Computed values

[r2SCAN+rVV10] V5Te4 (C2/m): formation energy = -0.55 eV per atom
[r²SCAN] BiBeO(PO4) (P21/c): mean atomic volume = 11.6 Å³/atom
[RPBE] TaPd6Cu2(0001) surface (P-31m), slab: large: ΔE_O (RPBE) = 1.90 eV, RPBE Ead(OH) = 0.81 eV, E_ads(O) − E_ads(OH) (RPBE) = 1.09 eV
[r2SCAN+rVV10] Tl2TeCl6 (Fm-3m): mean atomic volume = 27.8 Å³/atom [lab value: volume = 28.68 Å³/atom (diffraction)]
[r²SCAN] Ta2NbHg (P4/nmm): bulk modulus = 147 GPa
[r²SCAN] ZnAlSbTe (P2221): formation energy = -0.38 eV per atom
[r²SCAN] Ba2Sr4C9 (C2/m): bulk modulus = 60 GPa
[r²SCAN] Ba4Zn4Ge19 (I-43m): theoretical density = 5.92 g/cm³, cohesive energy Ec = 3.56 eV per atom
[r2SCAN, against HSE06's band edges] Ca2MgO3 (P-3m1), Ag in an interstitial position (Ag_i): donor CTL below the CB minimum = 1.10 eV, depth of the deepest CTL from the closest band edge = 1.10 eV
[r²SCAN] Nd3SmPa4O16 (P-4m2): bulk modulus = 204 GPa
[r²SCAN] BaH2 (Fm-3m): bulk modulus = 29 GPa
[r2SCAN+U+rVV10] NaFe(CO3)(SeO3) (R3): formation energy = -1.48 eV per atom
[r²SCAN] Ba2Sc4Os2SnGe (Pmma): total magnetic moment per atom = 0.00 μB/atom
[HSE] Sr2Pb5Cu2S8 (P-1): calculated minimum direct band gap = 1.86 eV
[HSE] Hf3SnO2(AsO4)4 (Cm): calculated bandgap = 4.85 eV
[GGA-PBEsol] HfGeTe (P4/nmm): shear modulus of elasticity = 69 GPa, E-modulus = 171 GPa
[r2SCAN+rVV10] CdIn2GeP4 (I-42m): formation energy = -0.25 eV per atom
[B3LYP] Bi5GaSi6O21 (P1): calculated bandgap = 5.11 eV
[r²SCAN] Ba24AgN8F23(1 0 0) surface (P1): surface energy = 0.29 J/m^2
[HSE] NaSbS2 (P1): calculated minimum direct band gap = 2.60 eV, calculated Eg^SOC = 2.45 eV, theoretical density = 3.44 g/cm³, energy above the convex hull of competing phases = 21 meV per atom [lab value: NaSbS2 (alloy, Fm-3m): smallest direct gap = 2.0 eV (film, optical absorption); NaSbS2 (monoclinic, C2/c): band gap = 1.73 eV (powder, 300 K, UV-Vis diffuse reflectance); NaSbS2 (β, NaCl type, high-temperature modification, Fm-3m): density = 3.6 g/cm³ (X-ray density)]
[r²SCAN] V3Mo2Re4N8 (P31m): theoretical density = 11.52 g/cm³, energy above the convex hull of competing phases = 37 meV per atom, cohesive energy Ec = 6.15 eV per atom, density of states at the Fermi level = 0.24 per eV per atom
[the study of adsorption in HSE06 (starting from r2SCAN's structures)] Bi12SiO20 (I23), (110) surface, slab: large: HSE06 adsorption energy of OH = 1.64 eV
[r²SCAN] Ba2ZnS3 (Pnma): mean atomic volume = 26.9 Å³/atom [lab value: volume = 26.74 Å³/atom (diffraction)]
[r²SCAN] Nb14O17 (Cmmm): bulk modulus = 216 GPa